| formula | space group | system | functional | remark | result | experiment |
|---|---|---|---|---|---|---|
| FeCoNi | Imm2 | +1% uniaxial strain along [100] | PBEsol | - | longest Co–neighbour distance in the first coordination sphere 2.496 Å; average transverse strain -0.316 % | - |
| CoNi3Si4 | Pm | at a pressure of 8 GPa | rVV10 | - | DOS within ~0.2 eV of EF 0.282 states/eV per atom | - |
| ordered PbTe0.75Se0.25 | Pm-3m | - | PET-MAD-S 1.6 (machine-learned potential) | - | average volume per atom 33.9 A^3/atom | - |
| ordered Ga0.75Al0.25P0.75Sb0.25 | P3m1 | - | LDA | - | lowest Γ-point phonon frequency excluding acoustic modes (imaginary reported as negative) 43.50 cm^-1 | - |
| cubic lanthanum aluminum oxide | Pm-3m | +2% [110] uniaxial strain, lateral dimensions fixed | PBE | without LO-TO splitting | top zone-centre optical mode 633 cm^-1 | - |
| high quartz (silicon dioxide) | - | - | SevenNet-0 (machine-learned potential) | - | elastic-constant Debye temperature TD 522.8 K | SiO2 (amorphous): Debye temperature = 498.5 K (298 K, from elastic constants, ultrasonic pulse) |
| LaZnPO | P4/nmm | biaxially strained by -0.5% in the (100) plane | PBE | - | orientationally averaged effective hole mass (harmonic average) 0.414 m_e; energy relative to the unstrained structure 0.514 meV atom⁻¹; average of the two in-plane principal stresses (tension taken as positive) -0.796 GPa | - |
| ScCuF4 | R-3m | - | PET-MAD-S 1.6+D3(BJ) (machine-learned potential) | - | lowest Γ-point phonon frequency excluding acoustic modes (imaginary reported as negative) 67.23 cm^-1 | - |
| CaF2 | Fm-3m | +1% biaxial strain in the (111) plane | r²SCAN | - | lowest Γ-point phonon frequency excluding acoustic modes (imaginary reported as negative) 247.8 cm^-1; mean electronic dielectric constant ε∞ 2.186 | unstrained CaF2 (fluorite, Fm-3m): electronic permittivity = 2.047 (80 K) |
| Ga3Al3N2P4 | Cm | +0.8% biaxial strain in the (010) plane | LDA | - | average volume per atom 16.7 A^3/atom | - |
| chromium mononitride | I4/mmm | (001) in-plane biaxial strain of +2.4%, no out-of-plane cell relaxation | LDA | - | magnetic moment 0.00 μB/atom | - |
| BiIn2GaO6 | R3 | - | PBE | - | calculated Eg (direct) 2.460 eV | - |
| NbCr2CN2 | P3m1 | - | PBE | - | DOS within ~0.2 eV of EF 0.365 states/eV per atom | - |
| Nb | Im-3m | - | PBE | - | compression modulus 172 GPa | bulk modulus = 169 GPa (bcc) |
| Ta3AlC2 | P63/mmc | -1.5% [0001] uniaxial strain | SevenNet-l3i5 (machine-learned potential) | - | average volume per atom 13.4 A^3/atom | unstrained Ta3AlC2 (P63/mmc): volume = 13.32 Å³/atom (293 K, diffraction) |
| SrYCoO4 | I4mm | - | PET-OMat-S (machine-learned potential) | - | average volume per atom 12.1 A^3/atom | - |
| Ga2CS | R3m | +2% [0001] uniaxial strain | MS2 | - | average volume per atom 16.6 A^3/atom | - |
| gallium(III) arsenide | - | - | PBE+D3(BJ) | - | Poisson's ratio (Voigt–Reuss–Hill average) 0.241; theoretical Vickers hardness (Hv, empirical model) 6.407 GPa; longitudinal wave speed cL in a polycrystal 4.868 km s⁻¹; vt (polycrystal) 2.845 km s⁻¹; elastic-constant Debye temperature TD 330.7 K | Poisson's ratio = 0.244 (isotropic average of measured elastic constants), Knoop hardness = 750 kgf/mm² (50 g load), longitudinal speed of sound = 5.24 km/s, transverse speed of sound = 3.35 km/s (300 K), Debye temperature = 348 K (zinc blende, from elastic constants) |
| Mn6CuAlC2 | P4/mmm | - | PET-OMat-S (machine-learned potential) | - | stiffness matrix element C44 60.36 GPa | - |
| layered Li2MnO3 | C2/m | +3% biaxial strain in the (001) plane, other dimensions held | LDA | doubtful | conduction-band effective mass 4.12 m_e | - |
| WSSe | - | sheet | PBEsol | - | formation energy from the elements -0.74 eV atom⁻¹ | - |
| ordered In0.75Al0.25Sb0.25As0.75 | P3m1 | - | PBEsol | - | lowest Γ-point phonon frequency excluding acoustic modes (imaginary reported as negative) 29.09 cm^-1 | - |
| molybdenum dibromide dioxide | - | 2D form, in-plane εxx = εyy = -0.5% | optB88-vdW | - | IP 6.69 eV | - |
| ordered Mg0.25Zn0.75S | Pm | - | vdW-DF-C09 | - | orientationally averaged effective hole mass (harmonic average) 0.465 m_e | - |
| ZrMnAuIn | P4mm | - | PBEsol | - | DOS within ~0.2 eV of EF 0.788 states/eV per atom; Fermi velocity averaged over the Fermi surface 3.261 10⁵ m/s; spin polarisation of the electronic states near the Fermi level -47.39 %; largest local spin magnetic moment μ_spin 3.143 μB | - |
| Ta3FeS6 | P6322 | magnetic moments reversed on every other (0001) plane | PBE | - | average volume per atom 16.6 A^3/atom | - |
| CsGeBrI2 | P4/mmm | on the lattice of CsGeClI2 | PET-MAD-S 1.6 (machine-learned potential) | - | lowest Γ-point phonon frequency excluding acoustic modes (imaginary reported as negative) -77.28 cm^-1 | - |
| ordered Si0.5Sn0.5 | I-4m2 | - | LAK | - | average volume per atom 22.1 A^3/atom | - |
| Ga2AlP3 | P3m1 | -2.4% [1-100] uniaxial strain | HSE06@PBE | - | calculated energy band gap 1.98 eV | - |
| GaBP2 | P-4m2 | - | PBEsol | - | calculated energy band gap 0.23 eV | - |
| tetragonal barium titanium oxide | - | biaxially strained by +1.5% in the (100) plane | CHGNet 0.3.0+D3(BJ) (machine-learned potential) | - | energy relative to the unstrained structure 3.723 meV atom⁻¹; average of the two in-plane principal stresses (tension taken as positive) 2.916 GPa | - |
| Al3P2As | Cm | - | PBEsol | - | formation energy from the elements -0.52 eV atom⁻¹ | - |